crystal; space group; theory; remark; atomic volume [Å^3/atom]; measured
Pb3SSeTe; C2/m; HSE06; -; 30.1; -
MoOI4; P1; rev-vdW-DF2; -; 30.1; -
NbMoPt4; Pmmm; r2SCAN; -; 15.5; -
AcOBr; No. 129; MACE-MPA-0 (machine-learned potential); -; 23.3; volume 22.62 Å³/atom (diffraction)
TlKCl4; No. 88; TM; -; 29.3; volume 30.33 Å³/atom (diffraction)
Sn2VSe6; No. 148; r2SCAN+D3(BJ); "not the ground state; doubtful"; 24.2; -
V2NiSe6; No. 12; r2SCAN+D3(BJ); -; 19.6; -
Ir2CaO6; No. 162; r2SCAN+D3(BJ)-ATM; -; 12.8; -
Ni2Ge; No. 189; SOGGA; -; 11.4; -
MgPd3Cu2; P-3m1; PET-MAD-S 1.6 (machine-learned potential); -; 14.0; -
AlCoTi; No. 107; PBEsol; -; 13.3; -
SrNiSi3; I4mm; MACE-MPA-0 (machine-learned potential); -; 17.5; -
MnCuSrGe2; No. 119; PET-OMat-S (machine-learned potential); -; 19.4; -
CdZnTe2; Pmc21; HSE06; -; 32.0; -
Ti3AsSe3; No. 176; r2SCAN; -; 21.8; -
AlPt2CaGe; No. 129; MACE-MPA-0 (machine-learned potential); -; 18.9; -